Calculated properties

When triclinic SrRuF6 (space group P-1) is calculated with r2SCAN, the gap slope with pressure is -12.9 meV/GPa, the theoretical gap slope with log volume is 0.66 eV, the theoretical least direct gap slope with log volume is 0.34 eV, the log moment slope with log volume is 0.00 and the hydrostatic bulk modulus is 51.0 GPa. We ran r2SCAN+U on monoclinic CoNb2(P2O7)3 (space group P21/c) and found that its gap slope with pressure is -13.4 meV/GPa, its theoretical gap slope with log volume is 0.45 eV, its theoretical least direct gap slope with log volume is 0.38 eV, its log moment slope with log volume is -0.01 and its hydrostatic bulk modulus is 33.9 GPa. When monoclinic Lu2Si2O7 (lutetium pyrosilicate) (space group P21/c) is calculated with r2SCAN, the gap slope with pressure is 23.5 meV/GPa, the theoretical gap slope with log volume is -3.57 eV, the theoretical least direct gap slope with log volume is -3.57 eV and the hydrostatic bulk modulus is 152 GPa. We ran r2SCAN on Sr2CaMoO6 (space group P21/c) and found that its gap slope with pressure is 12.2 meV/GPa, its theoretical gap slope with log volume is -1.54 eV, its theoretical least direct gap slope with log volume is -1.60 eV and its hydrostatic bulk modulus is 126 GPa. We ran r2SCAN+rVV10 on monoclinic RbK2InBr4 (space group P2/m) and found that its gap slope with pressure is -71.2 meV/GPa, its theoretical gap slope with log volume is 1.29 eV, its theoretical least direct gap slope with log volume is 1.19 eV and its hydrostatic bulk modulus is 18.1 GPa. When Sc2O2Se (space group I4/mmm) is calculated with r2SCAN, the gap slope with pressure is 15.3 meV/GPa, the theoretical gap slope with log volume is -1.60 eV, the theoretical least direct gap slope with log volume is -1.65 eV and the hydrostatic bulk modulus is 105 GPa. When orthorhombic Mg2AlO2(BO3) (space group Pbam) is calculated with r2SCAN, the gap slope with pressure is 48.5 meV/GPa, the theoretical gap slope with log volume is -8.77 eV, the theoretical least direct gap slope with log volume is -8.68 eV and the hydrostatic bulk modulus is 181 GPa. We ran r2SCAN+U on triclinic SrCaFe(PO4)2 (space group P-1) and found that its gap slope with pressure is -1.6 meV/GPa, its theoretical gap slope with log volume is 0.13 eV, its theoretical least direct gap slope with log volume is 0.13 eV, its log moment slope with log volume is 0.01 and its hydrostatic bulk modulus is 80.4 GPa. We ran r2SCAN on orthorhombic ZnInON (space group Pca21) and found that its gap slope with pressure is 16.1 meV/GPa, its theoretical gap slope with log volume is -2.21 eV, its theoretical least direct gap slope with log volume is -2.21 eV and its hydrostatic bulk modulus is 137 GPa. When tetragonal ScTaSi2O8 (space group I-4m2) is calculated with r2SCAN, the gap slope with pressure is 21.5 meV/GPa, the theoretical gap slope with log volume is -5.08 eV, the theoretical least direct gap slope with log volume is -6.17 eV and the hydrostatic bulk modulus is 236 GPa. We ran r2SCAN on tetragonal InPO4 (indium(III) phosphate) (space group I41/amd) and found that its gap slope with pressure is 69.6 meV/GPa, its theoretical gap slope with log volume is -10.5 eV, its theoretical least direct gap slope with log volume is -10.5 eV and its hydrostatic bulk modulus is 151 GPa. In the lab, InPO4 (Cmcm) shows a bulk modulus of 97 GPa (powder, synchrotron XRD in a diamond anvil cell). When CuNi3O4 (space group Cmmm) is calculated with r2SCAN+U, the gap slope with pressure is -22.8 meV/GPa, the theoretical gap slope with log volume is 4.31 eV, the theoretical least direct gap slope with log volume is 3.56 eV, the log moment slope with log volume is 0.16 and the hydrostatic bulk modulus is 189 GPa. We ran r2SCAN+rVV10 on monoclinic Rb3InS3 (space group C2/m) and found that its gap slope with pressure is 94.7 meV/GPa, its theoretical gap slope with log volume is -2.01 eV, its theoretical least direct gap slope with log volume is -1.96 eV and its hydrostatic bulk modulus is 21.2 GPa. We ran r2SCAN+U on orthorhombic Mg14FeAlO16 (space group Pmmm) and found that its gap slope with pressure is 40.0 meV/GPa, its theoretical gap slope with log volume is -6.68 eV, its log moment slope with log volume is 0.04 and its hydrostatic bulk modulus is 167 GPa. We ran r2SCAN on monoclinic RuP3O9 (space group P21/c) and found that its gap slope with pressure is 15.8 meV/GPa, its theoretical gap slope with log volume is -0.75 eV, its theoretical least direct gap slope with log volume is -0.58 eV, its log moment slope with log volume is 0.09 and its hydrostatic bulk modulus is 47.4 GPa. We ran r2SCAN+U on monoclinic FeAs3O9 (space group Cc) and found that its gap slope with pressure is 12.8 meV/GPa, its theoretical gap slope with log volume is -0.59 eV, its theoretical least direct gap slope with log volume is -0.75 eV, its log moment slope with log volume is -0.01 and its hydrostatic bulk modulus is 46.3 GPa.